Crystal, Symmetry, System, experimental value, Functional, Remark, Result
CoPdNi2, "R3m, No. 160", -, -, EAM (force field), -, Hill-averaged shear modulus GH 53.22 GPa; modulus of elasticity (Hill average) 142.8 GPa; c11 244.2 GPa; c12 131.5 GPa; c13 93.68 GPa; c33 234.8 GPa
(101) scheelite strontium tungsten oxide surface, "I4_1/a, No. 88", 4.9 Å thick film, -, HLE16, -, electron affinity 3.57 eV
Ag3Al5, "P3m1, No. 156", -, -, SevenNet-0 (machine-learned potential), -, bulk modulus K 86 GPa
rutile SnO2, P42/mnm, -, band gap 3.7 eV (n-type), HSE06, -, calculated largest energy gap near the Fermi level 2.930 eV; calculated highest occupied to lowest unoccupied eigenvalue gap 2.930 eV
V2NbGa2, "P4/mbm, No. 127", -, -, HSE06, -, atomic volume 14.8 Å3/atom
CsBeBr3, "C2/m, No. 12", "Se-on-Br substitution (5-fold site), 1 out of 24", -, PBEsol, -, substitution energy E_sub 2.65 eV
Rh5NiIn6, P2/m, "neutral Rh vacancy (site 2 of 3), 24-atom cell", -, TM, -, average DOS within approximately ±0.4 eV of the Fermi level 0.463 states/eV per atom
(100) BaAu3Si surface, "I4mm, No. 107", 7.0 Å thick film, -, HSE06, doubtful: it includes the strain energy of another functional's geometry, E_surf 0.68 J/m²
westerveldite (iron monoarsenide), -, "(001) facet, 11.8 Å thick film", "bulk FeAs (Pnma): band gap 0 eV (metallic, no gap)", r²SCAN, not the ground state, calculated band gap 0.00 eV
(110) CaPb surface, "P4/mmm, No. 123", 15.1 Å thick film, -, r²SCAN, -, WF 2.96 eV
La3YSb4, "Cmmm, No. 65", "neutral La monovacancy (site 1 of 2), 32-atom supercell, referenced to the pure elements", -, LDA, doubtful: it includes the strain energy of another functional's geometry, formation energy E_f 5.55 eV
Cr3CoTe4Br4, "P1, No. 1", -, -, rVV10, -, average distance d_avg from Cr to the 6 nearest atoms 2.674 angstrom